Computed values

* NiPTe3 in C2/m: r2SCAN+rVV10 net moment 0.0 μB per atom
* ThAlGe in I41md: r2SCAN meta-GGA bulk modulus 98 GPa
* Y17Bi6GaO36 in P1: r2SCANh (remark: with spin-orbit coupling) energy above competing phases 128 meV/atom
* SrIn2Bi2 in P6_3/mmc: DFT (PBEsol) volume 35 Å³ per atom
* Li3MnNb4O12 in P1: r2SCAN meta-GGA largest atomic moment 4.03 μB, magnetisation 0.22 T, size of the spin polarisation at Fermi level 68 %, lead of parallel spins over the best other order 5 meV per magnetic atom
* CdZnS2 in P-4m2, Cu on Cd's site: the study of a defect (r2SCAN, against HSE06's band edges) defect's formation energy in mid-gap, under the growth that favours it 0.42 eV
* GaZr4N3 in P63/mmc: DFT (PBEsol) calculated band gap 0.0 eV
* PrMgGe in P4/nmm: r2SCAN meta-GGA density 5.47 g/cm³, energy above competing phases 36 meV/atom, states at Fermi level 0.37 per eV per atom
* NiPt3Si4(012) in P2_1/m: RPBE adsorption energy of H by RPBE -0.64 eV
* Ca2Pt7GaP3 in I-4m2: r2SCAN meta-GGA shear modulus 53 GPa, Young's modulus 143 GPa
* TaON in I41md: the study of doping limits (r2SCAN+rVV10, against HSE06's band edges) p-type doping limit above the valence-band top 2.39 eV, n-type doping limit below the conduction-band bottom -0.18 eV
* Y2C2S in C2/c: r2SCAN meta-GGA bulk modulus 96 GPa
* BaSn3S4 in Pm, neutral missing Sn atom, Sn-rich conditions: r2SCAN+rVV10 defect formation energy 1.2 eV
* KTlCO3 in P-3m1: HSE06 hybrid DFT calculated least direct gap 3.81 eV, calculated band gap with spin-orbit coupling 3.07 eV
* SrTiSi2O7 in Cmcm: r2SCAN meta-GGA density 3.68 g/cm³, energy above competing phases 13 meV/atom, cohesive energy 6.46 eV/atom
* Rh2ZrSi in Cmcm: r2SCAN meta-GGA energy of formation -1.0 eV per atom
* Bi3CoNb12O36 in P1: r2SCAN meta-GGA bulk modulus 50 GPa
* BaSm5Al3Si9ON20 in P1: r2SCAN meta-GGA shear modulus 100 GPa, Young's modulus 250 GPa
* Ba2Sr2Au3 in I2_13, neutral missing Sr atom: r2SCAN meta-GGA change of the net moment by a vacancy 0.00 μB
* LiTaO2(0001) in P6_3/mmc: r2SCAN meta-GGA surface energy 1.1 J/m²
* Ti3SnN in Pm-3m: r2SCAN meta-GGA largest atomic moment 0.58 μB, magnetisation 0.45 T, size of the spin polarisation at Fermi level 30 %, lead of parallel spins over the best other order 14 meV per magnetic atom
* Zn5SeS4 in I-4: DD-r2SCANH with spin-orbit coupling calculated band gap 3.7 eV
* GaAl3O6 in R-3: HSE06 hybrid DFT calculated least direct gap 6.94 eV [expt.: GaAl3O6 (alloy, R-3c): band gap = 7.88 eV (film, XPS energy-loss onset)]
* Mg2GeN2 in P4_2/mbc: DFT (PBEsol) net moment 0.0 μB per atom